First-principles data

When monoclinic H₅O₉KS₂ (No. 14) is calculated with r2SCAN+SOC, the r2SCAN gap with the coupling is 6.34 eV.
When tetragonal AgPS₃ (No. 136) is calculated with r2SCAN+SOC, the r2SCAN gap with the coupling is 1.71 eV.
When triclinic AgK₂PS₄ (No. 2) is calculated with r2SCAN+SOC, the r2SCAN gap with the coupling is 2.66 eV.
When cubic BiRb₃Se₃ (No. 198) is calculated with r2SCAN+SOC, the r2SCAN gap with the coupling is 2.09 eV.
When monoclinic TiSc₂Cs₂Se₆ (No. 12) is calculated with r2SCAN+SOC, the r2SCAN gap with the coupling is 0.73 eV.
When trigonal YbCa₃N₂I₂ (No. 156) is calculated with r2SCAN+SOC, the r2SCAN gap with the coupling is 0.06 eV.
We ran r2SCAN+SOC on orthorhombic TiLiCsF₆ (No. 60) and found that its r2SCAN gap with the coupling is 5.46 eV.
We ran r2SCAN+SOC on orthorhombic InI₂F (No. 71) and found that its r2SCAN gap with the coupling is 1.50 eV.
When orthorhombic RaSiO₃ (No. 19) is calculated with r2SCAN+SOC, the r2SCAN gap with the coupling is 4.75 eV.
We ran r2SCAN+SOC on orthorhombic NpNa₂RbO₅ (No. 71) and found that its r2SCAN gap with the coupling is 0.95 eV.
When rhombohedral Sc₃PdLi₃O₈ (No. 166) is calculated with r2SCAN+SOC, the r2SCAN gap with the coupling is 2.13 eV.
We ran r2SCAN+SOC on monoclinic C₁₂H₁₈N₂S₄ (No. 14) and found that its r2SCAN gap with the coupling is 3.96 eV.
We ran r2SCAN+SOC on triclinic YSc₃B₄O₁₂ (No. 2) and found that its r2SCAN gap with the coupling is 4.78 eV.
We ran r2SCAN+SOC on Rb6GeBr8 (R-3) and found that its r2SCAN gap with the coupling is 3.94 eV.
We ran r2SCAN+SOC on orthorhombic VNaK₂S₄ (No. 31) and found that its r2SCAN gap with the coupling is 1.68 eV.
We ran r2SCAN+SOC on Li3GaP2 (Ibam) and found that its r2SCAN gap with the coupling is 0.68 eV. Experiment gives Li3GaP2 (Cmce) a band gap of 2.18 eV (powder, UV-Vis reflectance).
We ran r2SCAN+SOC on NaTlBe2F6 (C2/c) and found that its r2SCAN gap with the coupling is 5.46 eV.
We ran r2SCAN+SOC on monoclinic InTl₃Na₂Br₆ (No. 12) and found that its r2SCAN gap with the coupling is 1.92 eV.
When BaSrMo2O8 (I-4m2) is calculated with r2SCAN+SOC, the r2SCAN gap with the coupling is 4.34 eV. Experimentally, BaSrMo2O8 (alloy, I41/a) has a band gap of 4.71 eV (nanostructure, UV-visible absorption).
When triclinic ScN₃H₉Cl₃ (No. 2) is calculated with r2SCAN+SOC, the r2SCAN gap with the coupling is 4.60 eV.
When hexagonal ordered W₀.₇₅Mo₀.₂₅S₂ (No. 187) is calculated with r2SCAN+SOC, the r2SCAN gap with the coupling is 0.93 eV. When W0.75Mo0.25S2 (alloy, P63/mmc) is measured, the band gap is 2.27 eV (1 layer, 300 K, scanning tunnelling spectroscopy).
When K2Tl3NpS6 (C2/m) is calculated with r2SCAN+SOC, the r2SCAN gap with the coupling is 0.53 eV.
We ran r2SCAN+SOC on monoclinic K₆OBr₂Cl₂ (No. 12) and found that its r2SCAN gap with the coupling is 2.01 eV.
We ran r2SCAN+SOC on tetragonal Cu₂Y₂O₂TeS (No. 99) and found that its r2SCAN gap with the coupling is 1.34 eV.
We ran r2SCAN+SOC on orthorhombic CaSiN₂ (No. 64) and found that its r2SCAN gap with the coupling is 2.60 eV. In experiments on CaSiN2 (orthorhombic, Pbca), the optical gap is 4.16 eV (approximate value, diffuse reflection spectrum).
When monoclinic HfPb₃Li₂S₆ (No. 12) is calculated with r2SCAN+SOC, the r2SCAN gap with the coupling is 1.32 eV.
We ran r2SCAN+SOC on Ag2GeS3 (Cc) and found that its r2SCAN gap with the coupling is 0.87 eV. In experiments on Ag2GeS3 (Cmc21), the optical gap is 2.04 eV (extrapolated as for an indirect gap, at an unstated temperature, by diffuse reflectance, on a polycrystalline sample).
When monoclinic Bi₃O₄F (No. 15) is calculated with r2SCAN+SOC, the r2SCAN gap with the coupling is 2.67 eV.
We ran r2SCAN+SOC on rhombohedral Rb₂PbSe₂O₆ (No. 166) and found that its r2SCAN gap with the coupling is 3.24 eV.
We ran r2SCAN+SOC on monoclinic C₁₁H₁₂N₂O₂ (No. 4) and found that its r2SCAN gap with the coupling is 3.86 eV.
We ran r2SCAN+SOC on C14H9ClN2 (P21) and found that its r2SCAN gap with the coupling is 2.61 eV.
We ran r2SCAN+SOC on NaLiMgO2 (P3m1) and found that its r2SCAN gap with the coupling is 3.70 eV.